DFT results

NbTa2C2Si (P-3m1), on the lattice of ZrTa2C2Si
functional: PBEsol
mean distance to the closest neighbouring atom: 2.288 angstrom
mean distance between the niobium site and the 6 closest atoms: 2.269 angstrom

PbSeSnTe (Pmn21), under 3 GPa
functional: B3LYP
calculated minimum vertical band gap: 1.456 eV

cinnabar HgTe, ε_biax = +1% in the (0001) plane
functional: r2SCAN
lowest q = 0 optical phonon frequency ν_opt (minus sign if imaginary): 21.87 cm⁻¹

MgO8Sc4Zn (F-43m)
functional: PBEsol
calculated band-gap energy: 3.61 eV

B2 CoFe
functional: PBEsol
Debye temperature from elastic constants: 504.6 K

antiperovskite InNSc3 (Pm-3m)
functional: PET-OMat-S (machine-learned potential)
E_form: -1.15 eV per atom

CGeSn2 (P-4m2), under 4 GPa
functional: PET-OMat-S (machine-learned potential)
lowest q = 0 optical phonon frequency ν_opt (minus sign if imaginary): 71.97 cm⁻¹

Ga4InP4Sb (R3m), uniaxial strain ε = +1% along [0001]
functional: PBEsol
average transverse strain: -0.198 %

GaInO3 (R32), ε_biax = -1.5% in the (11-20) plane
functional: HSE06@PBE
calculated band-gap energy: 2.98 eV
lab value: unstrained GaInO3 (β-Ga2O3 type, C2/m): band gap 3.3 eV (approximate)

AlAs4In6Sb3 (R3m), biaxially strained by +2% in the (0001) plane, cell otherwise fixed
functional: PBEsol
calculated band-gap energy: 0.00 eV

SSeZn2 (Cm)
functional: PBEsol
direction-averaged hole mass mh (harmonic mean): 0.335 m₀

HfN2Nb (P-6m2), +2% [11-20] uniaxial strain, lateral dimensions fixed
functional: PBE
N(E) within ~0.2 eV of EF: 0.376 states/eV per atom
mean Fermi velocity ⟨vF⟩: 4.386 10⁵ m/s
ΔE vs. the undeformed cell: 6.650 meV atom⁻¹
uniaxial stress (tension positive): 9.784 GPa

Li2BiAsSnS6 (P3)
functional: LDA
E_form: -0.65 eV per atom

O4TiZr (I-4m2), ε_biax = +0.8% in the (001) plane
functional: PBE
mean atomic volume: 13.2 Å³/atom

Ag3In2Ni3Sb2 (Pmm2)
functional: PET-OMat-S (machine-learned potential)
mean atomic volume: 20.0 Å³/atom

Bi2FeNi (Cmmm), uniaxial strain ε = -1.2% along [100]
functional: MACE-MPA-0 (machine-learned potential)
ΔE vs. the undeformed cell: 0.647 meV atom⁻¹
uniaxial stress (tension positive): -0.859 GPa

Mo3S5Se3Sn (P3m1), uniaxial strain ε = -1% along [11-20]
functional: PBE+D3(BJ)
average transverse strain: 0.198 %

ZrO2 (Pca21), +1% biaxial strain in the (001) plane, other dimensions held
functional: HSE06@PBE
calculated minimum vertical band gap: 6.073 eV
lab value: unstrained ZrO2 (monoclinic, P21/c): smallest direct gap 5.3 eV (electron energy loss spectroscopy)

Co2Fe2Ni7Ti (P-4m2)
functional: MACE-MPA-0 (machine-learned potential)
mean atomic volume: 11.4 Å³/atom

BrClLi6O2 (P4/mmm)
functional: LDA
G_VRH: 43.23 GPa
Young's modulus E in the Hill approximation: 105.0 GPa
elastic stiffness coefficient c11: 110.9 GPa
elastic stiffness coefficient c12: 36.78 GPa
elastic stiffness coefficient c13: 36.14 GPa

Al2O8TaV (P2)
functional: PET-OMAD-S (machine-learned potential)
bulk modulus: 215 GPa

WCo2Al (Fm-3m), spins ferromagnetic
functional: SCAN
remark: doubtful: it includes the strain energy of another functional's geometry
E_form: -0.29 eV per atom

L12 Al3Y (Pm-3m)
functional: PBEsol
elastic stiffness coefficient c44: 67.42 GPa
Voigt-Reuss-Hill Poisson ratio ν_VRH: 0.182
aggregate compressional wave velocity VP: 6.707 km s⁻¹
polycrystalline transverse sound velocity: 4.181 km s⁻¹
Debye temperature from elastic constants: 515.5 K

K2NbO6Ta (Amm2)
functional: r2SCAN
E_form: -2.89 eV per atom

GaTe, free-standing 2D crystal, +3% in-plane uniaxial strain perpendicular to the shortest lattice vector
functional: WC
direction-averaged hole mass mh (harmonic mean): 1.478 m₀

AsGaInSb (Cm)
functional: r2SCAN
N(E) within ~0.4 eV of EF: 0.057 states/eV per atom

CoMnP (Pnma)
functional: PBE
E_form: -0.65 eV per atom

Ta3Mo3C2N (P3)
functional: SevenNet-l3i5 (machine-learned potential)
remark: without LO-TO splitting
highest-frequency Γ mode without LO–TO splitting: 522 cm⁻¹

Mo2STe3 (Imm2), ε_biax = -0.5% in the (010) plane
functional: r2SCAN+rVV10
lattice parameter a: 3.426 angstrom
lattice constant b: 28.36 angstrom
cell length c: 5.908 angstrom
crystallographic density Dx: 7.021 g/cm3
mean distance to the closest neighbouring atom: 2.614 angstrom
shortest bond length from Te to its first coordination sphere: 2.697 angstrom

ClMn2P (P3m1)
functional: PET-OMat-S (machine-learned potential)
remark: not the ground state; doubtful: it relaxed to a cell whose proportions differ from the given one's by over 8%
mean atomic volume: 20.9 Å³/atom

HfSeTe (P3m1), with the lattice vectors of PdTeSe
functional: LDA
N(E) within ~0.2 eV of EF: 0.323 states/eV per atom
mean Fermi velocity ⟨vF⟩: 4.844 10⁵ m/s

Ba2LaNbO6 (Fm-3m)
functional: GW (G0W0 from PBE)
calculated minimum vertical band gap: 4.370 eV